First-principles data

BiPd (#194) was studied in SCAN, where its density of states within about 0.4 eV of the Fermi energy equals 0.472 states/eV per atom. Within PBEsol, GaAlO₃ (#155) is found to have an average ε∞ of 3.773, a static refractive index n(0) averaged over directions of 1.942 and a ne − no of -0.026. La₄BiSb₃ (#221) was studied in PBE0, where its calculated largest energy gap near the Fermi level equals 1.069 eV and its calculated E_LUMO − E_HOMO equals 1.069 eV. Within PBE+D3(BJ), a freestanding sheet of monoclinic As₂Te₃ (1 layer) is found to have an IP of 4.68 eV. The (11-20) surface of In3P2As (P3m1) (6.3 Å film) was studied in PET-OMat-S (machine-learned potential), where its surface energy σ equals 0.55 J/m2. monoclinic InGaO3 (C2/m) was studied in SevenNet-0 (machine-learned potential), where its E_form equals -1.76 eV atom⁻¹. The (010) facet of ordered W₀.₅Mo₀.₅ (#65) (6.7 Å film) was studied in WC, where its work function Φ equals 5.07 eV. Within PBE, the (001) facet of CuS (#63) (13.2 Å film) is found to have a calculated VBM–CBM gap of 0.00 eV. Within HSE06@PBE, the (101̄0) facet of B4 MgO (11.4 Å film) is found to have an IP of 6.73 eV. When MgO (Fm-3m) is measured, the ionisation energy is 9.1 eV (UPS). Within PBE, a neutral lithium interstitial (Liᵢ) in ordered Na₀.₅Li₀.₅NbO₃ (#146) (40-atom cell, from the pure elements) is found to have a formation energy E_f of -0.18 eV. SrTe₂O₆ (#63) was studied in PBEsol, where its highest zone-center phonon frequency of the computed cell equals 781.0 cm⁻¹. Within HSE06@PBE, a freestanding sheet of ordered W₀.₅Mo₀.₅Se₂ (#6) (1 layer) is found to have a calculated direct band gap of 2.055 eV. Measurements on bulk W0.5Mo0.5Se2 (alloy, P63/mmc) find a smallest direct gap of 1.56 eV (optical absorption at room temperature). Within MACE-MPA-0 (machine-learned potential), the (11-20) surface of MnFePtNi (R3m) (5.3 Å film) (remark: not the ground state) is found to have a surface energy σ of 2.02 J/m2. Within PBEsol, ordered Mg₀.₅Zn₀.₅S₀.₇₅Se₀.₂₅ (#156) is found to have a V/N of 21.6 Å³/atom. Within PBE, YAgSi (P-62m) (remark: doubtful) is found to have a density of states within about 0.2 eV of the Fermi energy of 0.158 states/eV per atom. A freestanding sheet of BiTaS₄ (#8) (1 layer) was studied in PBE+D3(BJ), where its E_form equals -0.53 eV atom⁻¹.